| Crystal | Symmetry | Functional | Remark | Bulk modulus [GPa] | experiment |
|---|---|---|---|---|---|
| Ca$_2$CuO$_3$ | Immm | PBE, Reuss's bound, as under hydrostatic pressure | - | 106 | - |
| YCu$_2$ | Imma | r2SCANh | - | 84 | - |
| hauerite (MnS2) | Pa-3 | rev-vdW-DF2 | - | 146 | bulk modulus 76 GPa (hauerite, static compression) |
| Be$_3$Mn$_4$Si$_3$O$_{12}$S | P-43n | r2SCAN+D3 | D3 may have made this false | 125 | bulk modulus 111 GPa (helvite, single crystal, single-crystal compression) |
| hexagonal TiB$_2$ | - | PET-OMat, Reuss's bound at 300 K, on a structure that the potential relaxed and DFT didn't | - | 240 | bulk modulus 252 GPa (hexagonal, from single-crystal elastic constants) |
| half-Heusler TiNiSn | F-43m | r2SCAN+D3 | - | 142 | bulk modulus 124.9 GPa |
| calcite-type MgCO$_3$ | - | MS2 | - | 117 | bulk modulus 114 GPa (magnesite, single crystal, 298 K, adiabatic) |
| NaSi3BO8 | P-1 | PBEsol | - | 69 | bulk modulus 68.7 GPa (triclinic feldspar, B ordered in T1o, high-pressure powder X-ray diffraction) |
| Nb | Im-3m | PBEsol | - | 184 | bulk modulus 170.2 GPa (300 K) |
| chalcopyrite ZnSiP$_2$ | I-42d | vdW-DF3-opt2 | - | 88 | bulk modulus 97.5 GPa (powder) |
| tetragonal CsPb$_2$Br$_5$ | I4/mcm | PBE | - | 12 | bulk modulus 11.5 GPa (tetragonal layered, high-pressure diffraction) |
| barite-type BaCrO$_4$ | - | rVV10 | - | 56 | bulk modulus 53 GPa (high-pressure X-ray diffraction in methanol-ethanol) |
| Ti$_2$GaN | P6$_3$/mmc | PBEsol, Reuss's bound at 300 K, on the crystal relaxed again in that | - | 164 | bulk modulus 189 GPa (powder, synchrotron XRD in a diamond anvil cell to 50 GPa) |
| NaMgF3 | Pnma | optB88-vdW | - | 73 | bulk modulus 75.6 GPa (single crystal, Brillouin scattering) |
| BaMn$_2$P$_2$ | I4/mmm | B3LYP | - | 48 | - |
| rock-salt YbSe | - | revPBE+D3 | - | 57 | bulk modulus 61 GPa |
| bcc Ba | - | revTPSS | - | 9 | bulk modulus 10.3 GPa (bcc) |
| zircon DyVO$_4$ | - | LAK | - | 142 | bulk modulus 140 GPa (from the elastic constants) |
| LiSrAlF$_6$ | P-31c | vdW-DF3-opt2 | - | 64 | - |
| sphalerite ZnTe | - | HSE06 | - | 47 | bulk modulus 51 GPa (cubic ZnS type, mean cation polyhedral modulus, equals crystal's by symmetry) |
| 1T-TiSe2 | P-3m1 | OFR2, Reuss's bound, as under hydrostatic pressure | - | 25 | - |
| zinc-blende CuCl | - | vdW-DF3-opt2 | - | 56 | bulk modulus 38.1 GPa (powder, high-pressure neutron diffraction) |
| Be3Al2Si6O18 | P6/mcc | BEEF-vdW | - | 169 | bulk modulus 181 GPa (beryl, 298 K, adiabatic, Voigt-Reuss-Hill average) |
| half-Heusler ZrCoSb | F-43m | PBE+U | - | 137 | bulk modulus 135 GPa |
| rutile ZnF$_2$ | - | HSE06 | - | 108 | bulk modulus 105 GPa |
| CdI2-type CoBr$_2$ | - | BEEF-vdW, Reuss's bound, as under hydrostatic pressure | - | 13 | bulk modulus 24.9 GPa |
| fcc Ir | - | AM05 | - | 395 | bulk modulus 355 GPa (fcc, 300 K) |
| cubic Co$_3$O$_4$ | - | r2SCAN+rVV10 | - | 236 | bulk modulus 190.5 GPa (polycrystal, 295 K, resonant ultrasound spectroscopy) |
| alpha-Mg$_3$Bi$_2$ | - | revPBE+D3 | - | 44 | bulk modulus 38.4 GPa (resonant ultrasound spectroscopy) |
| monoclinic NdPO$_4$ | - | r2SCAN0 | - | 132 | bulk modulus 127 GPa (polycrystal) |
| C | Fd-3m | r2SCAN+D3 | - | 455 | bulk modulus 442 GPa (diamond, ultrasonic measurement) |
| BaV$_2$O$_6$·H$_2$O | P2$_1$2$_1$2$_1$ | r2SCAN0, Reuss's bound, as under hydrostatic pressure | - | 32 | - |